DFT results

formula & space group & case & theory & remark & result & measured \\
\hline
Ga2AlAs3 & Pm & - & PET-OMat-S (machine-learned potential) & - & volume per atom 23.7 Å3/atom & - \\
Au$_{3}$AgIn(11-20) surface & P3m1 & 4.6 Å slab & DFT-r2SCAN & doubtful & density of electronic states g(E) within roughly 0.2 eV on either side of the Fermi level 0.259 states/eV per atom & - \\
CsRbNi$_{2}$Cl$_{6}$ & P-6m2 & neutral Cl vacancy (VCl) (site 2 of 2), 30-atom supercell, elemental reference states & DFT-PBE & - & defect formation energy 1.83 eV & - \\
InCu3O2 & R-3m & Pb substituting for In, 1 in 4 & DFT-PBE & - & a-axis lattice constant 5.921 angstrom; lattice constant c 9.854 angstrom; doped-site bond distance d$_{avg}$, averaged over the 2 nearest neighbours 2.530 angstrom; change in cell volume per atom -0.085 % & - \\
AlBNSb & R3m & neutral B vacancy (VB), periodic cell with 28 atoms & r2SCAN+rVV10 & - & density of electronic states g(E) within roughly 0.4 eV on either side of the Fermi level 0.111 states/eV per atom & - \\
ZrSiC2 & P63mc & - & DFT-HSE06 & - & calculated band gap 1.58 eV & - \\
A7 antimony & - & - & DFT-PBE & - & volume per atom 32.5 Å3/atom & volume 29.99 Å³/atom (78 K, diffraction) \\
HfZrTi$_{2}$N$_{4}$ & Pmm2 & neutral Hf vacancy (VHf), 32-atom supercell, elemental reference states & PET-OMat-S (machine-learned potential) & - & defect formation energy 3.56 eV & - \\
Y$_{2}$AlSi$_{2}$(100) surface & Immm & 4.1 Å slab & DFT-PBEsol & doubtful & density of electronic states g(E) within roughly 0.2 eV on either side of the Fermi level 0.487 states/eV per atom & - \\
W$_{5}$Ge$_{2}$Si$_{8}$ & I4mm & - & TPSS & - & density of electronic states g(E) within roughly 0.4 eV on either side of the Fermi level 0.156 states/eV per atom & - \\
W$_{3}$MoSe$_{4}$Te$_{2}$S$_{2}$ & Pm & - & LDA+SOC & doubtful: it includes the strain energy of another functional's geometry & ΔE$_{f}$ -0.57 eV/atom & - \\
zirconium titanate(110) surface & C2/m & 3.7 Å slab & DFT-r2SCAN & - & surface formation energy 0.74 J m⁻² & - \\